DFT results

K2Te3 (Pnma, orthorhombic), biaxially strained by +2.25% in the (001) plane, cell otherwise fixed; GGA-PBEsol; energy relative to the unstrained cell: 3.408 meV/atom; mean in-plane stress, positive in tension: 0.844 GPa
MgZn4O8 (F-43m, cubic); revPBE (remark: doubtful); density of states within about 0.4 eV of the Fermi level: 1.246 states/eV per atom
TaTi3Si4 (Pmmm, orthorhombic), uniaxial [001] strain of -3%; PET-MAD-S 1.6 (machine-learned potential); volume: 14.7 Å³/atom
SiGe (P6_3/mmc, hexagonal); r²SCAN; volume: 17.8 Å³/atom
SiSn (P63mc); SevenNet-l3i5 (machine-learned potential); shear modulus (Hill average): 26.45 GPa; Young's modulus (Hill average): 67.47 GPa; elastic constant C11: 84.90 GPa; elastic constant C12: 31.75 GPa; elastic constant C13: 29.84 GPa; elastic constant C33: 98.25 GPa
TiTaWCo9 (P3m1, trigonal); r²SCAN; volume: 11.4 Å³/atom
ScIn3C3 (P-6m2); PET-OMat-S (machine-learned potential); volume: 18.3 Å³/atom
FeCo2Si (Fm-3m, cubic); WC; mean Fermi velocity: 2.597 10⁵ m/s; largest spin moment on one atom: 2.690 μB [experiment: ordered moment = 2.6 μB (L2_1 full Heusler, for Fe, 300 K, XMCD at L2)]
SnBiInTe4, sheet, biaxial in-plane strain ε = +0.75%; LDA; hole mass (harmonic mean over directions): 0.230 m_e; energy relative to the unstrained cell: 0.872 meV/atom; mean in-plane stress, positive in tension: 0.774 N/m
CaSn3O4 (Cm, monoclinic), at a pressure of 2 GPa; r²SCAN+rVV10; calculated band gap: 1.13 eV
LaLuAl2O6 (Fm-3m); RPBE; calculated band gap: 3.31 eV
WMoO6 (Pmma, orthorhombic); HSE; calculated band gap: 1.19 eV
TiFePb (P-62m, hexagonal), at a pressure of 2 GPa; GGA-PBEsol; volume: 16.8 Å³/atom
ScYN2 (P3m1, trigonal); GGA-PBE; volume: 15.7 Å³/atom
Cr6C5 (C2/m, monoclinic); PET-OMat-S (machine-learned potential); bulk modulus: 206 GPa
GeSb2S4 (R3m); LDA; formation energy: -0.45 eV/atom
CuFeP (P-62m, hexagonal), at a pressure of 4 GPa; vdW-DF; density of states within about 0.2 eV of the Fermi level: 0.496 states/eV per atom; spin polarisation near the Fermi level: 10.33 %; largest spin moment on one atom: 1.913 μB
BN, sheet, +1% biaxial strain in its plane; GFN1-xTB (tight binding) (remark: without LO-TO splitting); highest zone-center phonon: 1195 cm-1
CaMgZn4As4 (P2/m, monoclinic), shear strain of +0.75% between the [100] and [010] directions; GGA-PBE; energy relative to the unstrained cell: 0.070 meV/atom; shear stress: 0.144 GPa
GaAl4Sb5 (R3m, rhombohedral); PET-OMat-S (machine-learned potential); formation energy: -0.15 eV/atom
cubic perovskite RbMnF3, ε = +3% along [110], all other strain components zero; LDA (remark: doubtful); energy relative to the unstrained cell: 4.352 meV/atom
Pb3ZrTi2O9 (Pmm2, orthorhombic), (001) plane strained biaxially by +2%; GGA-PBEsol; calculated band gap: 2.09 eV
SnSi2O6 (C222, orthorhombic); HSE06@PBE; calculated smallest direct gap: 5.297 eV
CdAl4O7 (C2/c, monoclinic), uniaxial [100] strain of +1.2%; PBE0@PBE; calculated band gap: 5.61 eV